Calculated properties

formula & space group & system & measured & method & result \\
\hline
Ba2(O2)F2 & C2/m & - & - & AFQMC on the volume (with the RPA's size correction) & bulk modulus from auxiliary-field quantum Monte Carlo 70 GPa; AFQMC equilibrium volume 17.89 Å³ per atom; AFQMC volume correction -0.7 % \\
Nb3Co3C (311) & #227 & - & - & r2SCAN & surface formation energy 2.75 J m⁻² \\
CaPt2Si2 & #129 & - & - & r2SCAN & calculated bandgap 0.00 eV \\
GeSi7 & #215 & - & - & r2SCAN & cell volume per atom 20.4 Å³ per atom \\
RbAgHfTe3 & P21/m & - & - & G0W0@r2SCAN (with r2SCAN's spin-orbit coupling added) & calculated G0W0+SOC direct band gap 0.95 eV; calculated energy difference between the lowest direct and fundamental quasiparticle gaps (G₀W₀ including spin–orbit coupling) 0.04 eV \\
LaRh2P2 & #129 & - & - & r2SCAN & mass density 7.96 g/cm3; energy relative to the most stable decomposition products 2 meV atom⁻¹; atomisation energy per atom 5.55 eV/atom; DOS(EF) 0.50 per eV per atom \\
Y4Ni2Zn3 & P2/m & (012) surface, no spin & - & r2SCAN & work function Φ 3.40 eV \\
Ba3MgTaNbO9 & #156 & - & - & r2SCAN & bulk modulus B 144 GPa \\
CaGe2O5 (110) & #2 & - & - & r2SCAN & surface formation energy 0.68 J m⁻² \\
TiCo7 (331) & #225 & - & - & r2SCAN & surface formation energy 2.64 J m⁻² \\
Ba3Si6O12N2 & P-3 & - & - & r2SCAN & cell volume per atom 13.8 Å³ per atom \\
Ti6PdIn & #200 & - & - & r2SCAN & formation energy per atom -0.25 eV/atom \\
Ir3Zn2Si & Cmmm & - & - & r2SCAN & magnetization M 0.00 μB per atom \\
perovskite SmNiO3 & #62 & - & volume = 10.96 Å³/atom (diffraction) & r2SCAN & cell volume per atom 10.8 Å³ per atom \\
Th4NSe3 & #65 & - & - & r2SCAN & mass density 10.12 g/cm3; energy relative to the most stable decomposition products 134 meV atom⁻¹; atomisation energy per atom 6.15 eV/atom; DOS(EF) 0.68 per eV per atom \\
CaGe2 & P-3m1 & - & - & r2SCAN & mass density 4.46 g/cm3; energy relative to the most stable decomposition products 25 meV atom⁻¹; atomisation energy per atom 3.82 eV/atom; DOS(EF) 0.11 per eV per atom \\